Simulation summary

Within DFT (PBE), tetragonal Cu2NF (space group P-4m2) (biaxial ε∥ = -2.4%, (001) plane) is found to have a cell length a of 2.871 Å, a lattice parameter c of 5.702 Å, a ρ of 5.658 g/cm³, an avg. NN distance rNN of 1.953 Å, a shortest Cu nearest-neighbour distance of 1.877 Å and a maximum first-shell Cu–neighbour separation r_max of 1.877 Å.
trigonal ordered Ta0.5Nb0.5N (space group P321) (uniaxially strained by +1.5% along [1-100]) was studied in DFT (PBEsol), where its cell length a equals 5.238 Å, its lattice parameter c equals 5.776 Å, its ρ equals 11.07 g/cm³, its avg. NN distance rNN equals 2.077 Å, its shortest Nb nearest-neighbour distance equals 2.039 Å and its maximum first-shell Nb–neighbour separation r_max equals 2.169 Å.
Within DFT (PBEsol), rhombohedral FePd (space group R-3m) is found to have a cell length a of 2.679 Å, a lattice parameter c of 12.88 Å, a ρ of 10.09 g/cm³, an avg. NN distance rNN of 2.647 Å, a shortest Pd nearest-neighbour distance of 2.647 Å and a maximum first-shell Pd–neighbour separation r_max of 2.679 Å.
Within DFT (PBE), tetragonal VHfCN (space group P4/mmm) (biaxial ε∥ = -1%, (001) plane) is found to have a cell length a of 3.125 Å, a lattice parameter c of 4.331 Å, a ρ of 10.03 g/cm³, an avg. NN distance rNN of 2.166 Å, a shortest C nearest-neighbour distance of 2.166 Å and a maximum first-shell C–neighbour separation r_max of 2.210 Å.
tetragonal RbK2Mn2F7 (space group I4/mmm) (biaxial ε∥ = +1.5%, (001) plane) was studied in DFT (PBE) (remark: not the ground state), where its cell length a equals 4.343 Å, its lattice parameter c equals 21.65 Å, its ρ equals 3.306 g/cm³, its avg. NN distance rNN equals 2.281 Å, its shortest K nearest-neighbour distance equals 2.607 Å and its maximum first-shell K–neighbour separation r_max equals 3.079 Å.
monoclinic AlGa2N3 (space group Cc) was studied in DFT (PBEsol), where its cell length a equals 5.458 Å, its cell length b equals 9.452 Å, its lattice parameter c equals 5.459 Å, its ρ equals 5.215 g/cm³, its avg. NN distance rNN equals 1.909 Å and its lattice angle β of the conventional cell equals 109.5 degrees.
tetragonal K2Zn6O7 (space group P4_2/mnm) (biaxial ε∥ = -0.8%, (001) plane) was studied in r2SCAN meta-GGA, where its cell length a equals 10.76 Å, its lattice parameter c equals 3.355 Å, its ρ equals 4.980 g/cm³, its avg. NN distance rNN equals 2.035 Å, its shortest Zn nearest-neighbour distance equals 1.870 Å and its maximum first-shell Zn–neighbour separation r_max equals 2.023 Å.
hexagonal Sr3Mn2WO9 (space group P6_3mc) was studied in PBE+U, where its cell length a equals 5.686 Å and its lattice parameter c equals 14.36 Å.
triclinic H2SeO3 (space group P1) was studied in r2SCAN+D3(BJ), where its cell length a equals 4.503 Å, its cell length b equals 5.059 Å, its lattice parameter c equals 5.788 Å, its ρ equals 3.363 g/cm³, its avg. NN distance rNN equals 1.213 Å and its shortest O nearest-neighbour distance equals 0.995 Å. Experimentally, H2SeO3 (P212121) has a density of 3 g/cm³ (288 K).
orthorhombic Rb2Na3VO4 (space group Ibam) was studied in PBE+U, where its cell length a equals 5.649 Å, its cell length b equals 11.10 Å and its lattice parameter c equals 12.24 Å.
Within DFT (PBEsol), rhombohedral In3GaPAs3 (space group R3m) is found to have a cell length a of 4.191 Å, a lattice parameter c of 41.24 Å, a ρ of 5.320 g/cm³, an avg. NN distance rNN of 2.545 Å, a shortest As nearest-neighbour distance of 2.452 Å and a maximum first-shell As–neighbour separation r_max of 2.623 Å.
Within DFT (PBE), θ-Al2Cu (space group I4/mcm) is found to have a cell length a of 6.055 Å, a lattice parameter c of 4.886 Å, a ρ of 4.357 g/cm³ and an avg. NN distance rNN of 2.538 Å. Experiment gives Al2Cu (I4/mcm) a = 6.07, c = 4.89 Å (khatyrkite, X-ray diffraction) and a density of 4.35 g/cm³.
Within DFT (PBE), CsRbFCl (space group P4mm) is found to have a cell length a of 4.465 Å, a lattice parameter c of 7.153 Å, a ρ of 3.177 g/cm³, an avg. NN distance rNN of 2.947 Å, a shortest Rb nearest-neighbour distance of 2.698 Å and a maximum first-shell Rb–neighbour separation r_max of 2.698 Å.
Within DFT (PBEsol), scotlandite (PbSO3) is found to have a cell length a of 4.476 Å, a cell length b of 5.318 Å, a lattice parameter c of 6.303 Å, a ρ of 6.605 g/cm³, an avg. NN distance rNN of 1.749 Å and a lattice angle β of the conventional cell of 105.7 degrees. In experiments on PbSO3 (P21/m), a = 4.542, b = 5.333, c = 6.413 Å (single crystal, X-ray diffraction, on the paper's own axes) and the density is 6.37 g/cm³ (scotlandite).
orthorhombic CoFe (space group Cmmm) (external pressure of 4 GPa) was studied in DFT (PBEsol), where its cell length a equals 2.760 Å, its cell length b equals 3.954 Å, its lattice parameter c equals 3.918 Å, its ρ equals 8.915 g/cm³, its avg. NN distance rNN equals 2.396 Å and its shortest Fe nearest-neighbour distance equals 2.396 Å. Experiment gives CoFe (wairauite, Pm-3m) at ambient pressure a density of 8.23 g/cm³ (calculated from X-ray cell).
Within DFT (PBEsol), tetragonal ZnGeSn2N4 (space group I-4) (biaxial ε∥ = -2.4%, (001) plane) is found to have a cell length a of 4.838 Å, a lattice parameter c of 9.430 Å, a ρ of 6.491 g/cm³, an avg. NN distance rNN of 1.987 Å, a shortest Sn nearest-neighbour distance of 2.111 Å and a maximum first-shell Sn–neighbour separation r_max of 2.276 Å.
Within DFT (PBEsol), Fe2GeS4 (space group Fd-3m) is found to have a cell length a of 9.621 Å, a ρ of 4.662 g/cm³, an avg. NN distance rNN of 2.265 Å, a shortest S nearest-neighbour distance of 2.245 Å and a maximum first-shell S–neighbour separation r_max of 2.383 Å.
Within DFT-LDA, triclinic Ta3WC4 (space group P-1) (ordered, space group C2/m, 42% unlike pairs) is found to have a cell length a of 3.098 Å, a cell length b of 5.362 Å, a lattice parameter c of 5.380 Å, a ρ of 15.27 g/cm³ and an avg. NN distance rNN of 2.179 Å.
Within DFT (PBE), rhombohedral Sn4GeS3Te2 (space group R3m) (biaxial ε∥ = -1%, (0001) plane) is found to have a cell length a of 4.184 Å, a lattice parameter c of 53.37 Å, a ρ of 5.534 g/cm³, an avg. NN distance rNN of 2.881 Å, a shortest S nearest-neighbour distance of 2.706 Å and a maximum first-shell S–neighbour separation r_max of 3.082 Å.
Within DFT (PBEsol), Sn3Si3P8 (space group P-6) is found to have a cell length a of 10.15 Å, a lattice parameter c of 3.859 Å, a ρ of 3.315 g/cm³, an avg. NN distance rNN of 2.333 Å, a shortest Si nearest-neighbour distance of 2.238 Å and a maximum first-shell Si–neighbour separation r_max of 2.308 Å.
Within DFT (PBEsol), K2NiF4-type Sr2SnO4 (space group I4/mmm) (biaxial ε∥ = -0.5%, (001) plane) is found to have a cell length a of 4.043 Å, a lattice parameter c of 12.60 Å, a ρ of 5.773 g/cm³, an avg. NN distance rNN of 2.139 Å, a shortest Sr nearest-neighbour distance of 2.385 Å and a maximum first-shell Sr–neighbour separation r_max of 2.385 Å. Measurements on unstrained Sr2SnO4 (K2MgF4 type, I4/mmm) find a = 4.037, c = 12.53 Å.
Within r2SCAN meta-GGA, monoclinic CoNi3GeSi3 (space group Pm) (biaxial ε∥ = +2%, (010) plane) is found to have a cell length a of 5.261 Å, a cell length b of 3.184 Å, a lattice parameter c of 5.833 Å, a ρ of 6.660 g/cm³, an avg. NN distance rNN of 2.279 Å and a shortest Ge nearest-neighbour distance of 2.340 Å.
Within DFT (PBEsol), rhombohedral La2Au4GaSb (space group R-3m) (biaxial ε∥ = +1.2%, (10-10) plane) is found to have a cell length a of 4.977 Å, a lattice parameter c of 24.54 Å, a ρ of 11.72 g/cm³, an avg. NN distance rNN of 2.896 Å, a shortest La nearest-neighbour distance of 2.956 Å and a maximum first-shell La–neighbour separation r_max of 3.620 Å.
Within r2SCAN meta-GGA, KLaSiS4 (space group P21/m) (-1% uniaxial strain along [100]) is found to have a cell length a of 6.546 Å, a cell length b of 6.632 Å, a lattice parameter c of 8.744 Å, a ρ of 3.062 g/cm³, an avg. NN distance rNN of 2.388 Å and a shortest La nearest-neighbour distance of 2.886 Å. In experiments on unstrained KLaSiS4 (monoclinic), the density is 3.127 g/cm³ (single crystal, from X-ray cell).